Computed values

| Compound | Space group | Case | Functional | Remark | Result | observed |
|---|---|---|---|---|---|---|
| VF₅ | #9 | at 1 GPa | r2SCAN+D3(BJ) | without LO-TO splitting | top optical phonon 847 cm-1 | - |
| FeO | Cmc21 | on the lattice of MnO | DFT-PBEsol | - | net moment 0.00 μB/atom | - |
| Mo₂GaC MAX phase | - | -2% uniaxial strain along [1-100] | DFT-r2SCAN | - | volume 13.1 Å³/atom | - |
| SnSe2 | I-42d | - | DFT-HSE06 | - | computed smallest direct gap 2.210 eV | SnSe2 (CdI2 type, P-3m1): smallest direct gap 1.97 eV (single crystal, 77 K, allowed direct transitions, optical absorption edge) |
| Hf₂ZrSe₄Te₂ | #156 | at 2 GPa | r2SCAN+rVV10 | - | density of states within about 0.2 eV of the Fermi level 0.168 states/eV per atom | - |
| PtNi | R-3m | +1% biaxial strain in the (11-20) plane | DFT-HSE06 | - | lowest optical phonon at the zone centre (negative if imaginary) 128.9 cm⁻¹ | - |
| MgCdZn₂S₄ | #8 | +2.4% biaxial strain in the (001) plane | r2SCAN+SOC | - | volume 22.1 Å³/atom | - |
| Co7Al | Fm-3m | +1.5% uniaxial strain along [001], other dimensions held | MEAM (force field) | - | lowest optical phonon at the zone centre (negative if imaginary) -60.39 cm⁻¹ | - |
| YTlGeI₆ | #149 | - | DFT-r2SCAN | without LO-TO splitting | top optical phonon 169 cm-1 | - |
| CaLa2ZrO6 | R3 | - | DFT-r2SCAN | without LO-TO splitting | top optical phonon 651 cm-1 | - |
| 1T-NbTe2 | P-3m1 | -1.5% uniaxial strain along [1-100] | BEEF-vdW | without LO-TO splitting | top optical phonon 256 cm-1 | unstrained NbTe2 (monoclinic distorted 1T, C2/m): highest zone-centre phonon 254.1 cm⁻¹ (Raman spectroscopy) |
| ScSn₂TaO₆ | #38 | - | DFT (LDA) | doubtful: it includes the strain energy of another functional's geometry | energy of formation -2.70 eV/atom | - |